When Ga2AlP3 (space group Cc) is calculated with r2SCAN, the shear modulus G is 55 GPa and the elastic modulus (E) is 138 GPa.
When NbMo4ReSi2 (space group P-4m2) is calculated with r2SCAN, the shear modulus G is 137 GPa and the elastic modulus (E) is 351 GPa.
We ran r2SCAN on SrLaPt6P2 (space group P2/m) and found that its shear modulus G is 60 GPa and its elastic modulus (E) is 158 GPa.
We ran r2SCAN on Zr15WN16 (space group P-6m2) and found that its shear modulus G is 167 GPa and its elastic modulus (E) is 414 GPa.
We ran r2SCAN on Ru2AlSi (space group Fm-3m) and found that its shear modulus G is 133 GPa and its elastic modulus (E) is 341 GPa.
When LaC9 (space group P6/mmm) is calculated with r²SCAN+rVV10, the shear modulus G is 92 GPa and the elastic modulus (E) is 229 GPa.
When epsilon-NbN (space group P63/mmc) is calculated with r2SCAN, the shear modulus G is 76 GPa. Experimentally, NbN (hexagonal epsilon-NbN, P63/mmc) has a shear modulus of 200.5 GPa (ceramic, 300 K, ultrasonic interferometry).
When NaU2Hf4P7 (space group P-6m2) is calculated with r2SCAN, the shear modulus G is 55 GPa and the elastic modulus (E) is 137 GPa.
We ran PBEsol on BaPdZn (space group P4/nmm) and found that its shear modulus G is 11 GPa and its elastic modulus (E) is 30 GPa.
We ran r2SCAN on Sr4W3S7 (space group Fm-3m) and found that its shear modulus G is 27 GPa and its elastic modulus (E) is 70 GPa.
When AgV2O6 (space group Pbcn) is calculated with r²SCAN+U, the shear modulus G is 53 GPa and the elastic modulus (E) is 139 GPa.
We ran r2SCAN on Ra2FeCu3As4 (space group P42/mcm) and found that its shear modulus G is 31 GPa and its elastic modulus (E) is 79 GPa.